{"formula": "Ga3AlO6", "sg": "R3, #146", "xc": "MACE-MPA-0 (machine-learned potential)", "mean atomic volume [Å³ per atom]": 9.6}
{"formula": "chalcopyrite lithium gallium telluride", "xc": "PBE+D3", "mean atomic volume [Å³ per atom]": 30.0}
{"formula": "In2AuNi3", "sg": "P-3m1, #164", "xc": "DFT (PBE)", "mean atomic volume [Å³ per atom]": 15.1}
{"formula": "RuPdZnPb", "sg": "P4mm", "case": "-0.8% biaxial strain in the (001) plane", "xc": "DFT (PBEsol)", "mean atomic volume [Å³ per atom]": 15.9}
{"formula": "TaKO2S", "sg": "P4/mmm, #123", "case": "at 20 GPa", "xc": "SevenNet-l3i5 (machine-learned potential)", "mean atomic volume [Å³ per atom]": 14.3}
{"formula": "BaLiAs", "sg": "P-6m2, #187", "case": "+1.2% biaxial strain in the (0001) plane", "xc": "r2SCAN meta-GGA", "mean atomic volume [Å³ per atom]": 27.9}
{"formula": "SnZnO2", "sg": "Pmm2, #25", "xc": "PBE+D3(BJ)", "mean atomic volume [Å³ per atom]": 16.4}
{"formula": "spinel cadmium gallate", "xc": "DFT (PBE)", "mean atomic volume [Å³ per atom]": 11.9}
{"formula": "MoWS4", "sg": "P-6m2, #187", "case": "+2% biaxial strain in the (0001) plane", "xc": "DFT-LDA", "mean atomic volume [Å³ per atom]": 17.6}
{"formula": "ReW3", "sg": "P2/m, #10", "xc": "PET-MAD-S 1.6 (machine-learned potential)", "mean atomic volume [Å³ per atom]": 15.6}
{"formula": "GaAgPtLi", "sg": "F-43m, #216", "xc": "DFT-LDA", "mean atomic volume [Å³ per atom]": 14.4}
{"formula": "rock-salt zirconium nitride", "sg": "Fm-3m, #225", "xc": "PET-OMat-S (machine-learned potential)", "mean atomic volume [Å³ per atom]": 12.1, "lab value": "volume 11.99 Å³/atom (diffraction)"}
{"formula": "Pt4GeSi3", "sg": "Pm, #6", "xc": "PET-OMat-S (machine-learned potential)", "mean atomic volume [Å³ per atom]": 15.7}
{"formula": "Ni4SiGe3", "sg": "Pm, #6", "case": "-1.6% biaxial strain in the (100) plane", "xc": "DFT (PBEsol)", "mean atomic volume [Å³ per atom]": 12.6}
{"formula": "TaYPb2F12", "sg": "C222, #21", "xc": "PET-MAD-S 1.6 (machine-learned potential)", "mean atomic volume [Å³ per atom]": 14.5}
{"formula": "HgAs2O6", "sg": "P-31m", "xc": "r2SCAN+rVV10", "mean atomic volume [Å³ per atom]": 11.4, "lab value": "volume 11.28 Å³/atom (293 K, diffraction)"}
{"formula": "W3NbCN3", "sg": "Cm, #8", "case": "-3% biaxial strain in the (001) plane", "xc": "MACE-MPA-0 (machine-learned potential)", "mean atomic volume [Å³ per atom]": 9.9}
{"formula": "SnZrPb2O6", "sg": "Pmm2, #25", "case": "+2.4% biaxial strain in the (010) plane", "xc": "DFT (PBEsol)", "mean atomic volume [Å³ per atom]": 14.6}
{"formula": "TiFe2BaO6", "sg": "R3, #146", "case": "-1% uniaxial strain along [0001]", "xc": "r2SCAN meta-GGA", "mean atomic volume [Å³ per atom]": 11.7}
{"formula": "PbSi5N8", "sg": "R-3m, #166", "case": "-0.75% biaxial strain in the (0001) plane", "xc": "GFN1-xTB (tight binding)", "mean atomic volume [Å³ per atom]": 9.6}
{"formula": "Sn5S2Se3", "sg": "R-3m", "case": "-1% uniaxial strain along [100]", "xc": "DFT (PBE)", "mean atomic volume [Å³ per atom]": 26.5}
{"formula": "Ga2Al2NAs3", "sg": "Amm2", "xc": "DFT (PBEsol)", "mean atomic volume [Å³ per atom]": 19.3}
{"formula": "Ge3Si", "sg": "P3m1, #156", "xc": "DFT (PBE)", "mean atomic volume [Å³ per atom]": 22.9}
{"formula": "rhombohedral potassium niobate", "sg": "R3m, #160", "xc": "vdW-DF", "mean atomic volume [Å³ per atom]": 13.8, "lab value": "KNbO3 (P4mm): volume 12.98 Å³/atom (diffraction)"}
{"formula": "beta-tungsten disilicide", "xc": "r2SCAN+rVV10", "mean atomic volume [Å³ per atom]": 13.3, "lab value": "WSi2 (I4/mmm): volume 13.48 Å³/atom (diffraction)"}
{"formula": "TaPF", "sg": "Cmmm, #65", "xc": "DFT (PBEsol)", "mean atomic volume [Å³ per atom]": 15.9}
{"formula": "GaYN2", "sg": "Cm, #8", "xc": "DFT (PBEsol)", "mean atomic volume [Å³ per atom]": 14.2}
{"formula": "orthorhombic BaI2", "sg": "Pnma", "case": "+1.5% biaxial strain in the (001) plane", "xc": "MACE-MPA-0 (machine-learned potential)", "mean atomic volume [Å³ per atom]": 45.1, "lab value": "unstrained BaI2 (Pnma): volume 42.18 Å³/atom (diffraction)"}
{"formula": "Ru3SiGe4", "sg": "P3m1, #156", "xc": "r2SCAN meta-GGA", "mean atomic volume [Å³ per atom]": 17.7}
{"formula": "Zr3HfS8", "sg": "I-42m, #121", "xc": "PET-OMat-S (machine-learned potential)", "mean atomic volume [Å³ per atom]": 21.0}
{"formula": "SnHgAg2", "sg": "F-43m, #216", "xc": "revPBE", "mean atomic volume [Å³ per atom]": 22.4}
{"formula": "Zr3Se2S4", "sg": "P-1, #2", "case": "-0.5% biaxial strain in the (001) plane", "xc": "r2SCAN+D3(BJ)", "mean atomic volume [Å³ per atom]": 23.6}